Formula & Space group & measured & Theory & Result \\
\hline
As$_4$Th$_3$Y & Pm$\bar{3}$m & - & DFT (r2SCAN) & net spin moment 0.00 Bohr magnetons per atom \\
Au$_3$Sb$_4$Y$_3$ & I$\bar{4}$3d & - & r2SCAN+rVV10 & calculated minimum direct energy gap 0.90 eV \\
Lu2ZnZrO6 & R3 & - & hybrid DFT (HSE06) & volume per atom 12.7 Å³/atom \\
KTe & I4/mcm & KTe (P63/mmc): volume = 42.70 Å³/atom (diffraction) & DFT (r2SCAN) & volume per atom 35.7 Å³/atom \\
AlPtRuSc & F$\bar{4}$3m & - & DFT (r2SCAN) & volume per atom 15.1 Å³/atom \\
Na$_2$O$_2$ & P$\bar{6}$2m & - & hybrid DFT (HSE06) & calculated minimum direct energy gap 4.41 eV \\
SnGeS2 & Pmc21 & - & r2SCAN+rVV10 & density 4.68 g/cm^3; signed distance to the hull of all other phases (positive above) 20 meV per atom; E$_{coh}$ 3.81 eV/atom \\
Li$_3$Si & P2/m & - & DFT (PBE) & calculated band gap 0.00 eV \\
KLuO$_7$Ta$_2$ & I$\bar{4}$m2 & - & DFT (r2SCAN) & volume per atom 13.5 Å³/atom \\
LiLuN$_4$Si$_2$ & Pc & - & DFT (r2SCAN) & ΔH$_f$ -1.45 eV/atom \\
BiKLi$_2$ & Fm$\bar{3}$m & - & r2SCAN+rVV10 & density 4.48 g/cm^3; signed distance to the hull of all other phases (positive above) 47 meV per atom; E$_{coh}$ 2.23 eV/atom \\
F$_7$MnSbZn & P1 & - & r2SCAN+rVV10 & net spin moment 0.00 Bohr magnetons per atom \\